Calculated properties

Compound & Space group & Case & lab value & Theory & Remark & Result \\
\hline
Ta8Ni3C & P422 & - & - & DFT (PBEsol) & - & calculated band gap 0.00 eV \\
La2GaFeO6 & R-3 & - & - & LDA+U & not the ground state & magnetic moment 0.50 μB/atom \\
YLuHgO2 & I4mm & on the lattice of YLuAgO2 & - & r2SCAN meta-GGA & - & mean distance to the nearest neighbour 2.415 Å; mean distance from the Hg site to its 22 nearest neighbours 3.548 Å \\
tantalum nickel silicide (TaNi$_{2}$Si$_{2}$) & I4/mmm, no. 139 & external pressure of 10 GPa & - & WC & - & lowest optical phonon at the zone centre (negative if imaginary) 155.2 cm⁻¹ \\
copper aluminum telluride (CuAlTe$_{2}$) & Pm, no. 6 & external pressure of 0.5 GPa & - & HSE06+D3(BJ) & doubtful; without LO-TO splitting & highest zone-center phonon 367 cm-1 \\
BiGaTeO6 & P312 & - & band gap 3.49 eV (298 K, UV-vis diffuse reflectance) & RS-DDH & - & calculated smallest direct gap 4.212 eV \\
AsNS$_{2}$F$_{6}$ & C2/m, no. 12 & external pressure of 1.5 GPa & - & HSE06+D3(BJ) & - & lowest optical phonon at the zone centre (negative if imaginary) 63.62 cm⁻¹ \\
WMo & C2/m & - & - & HSE06 hybrid DFT & - & calculated band gap 0.00 eV \\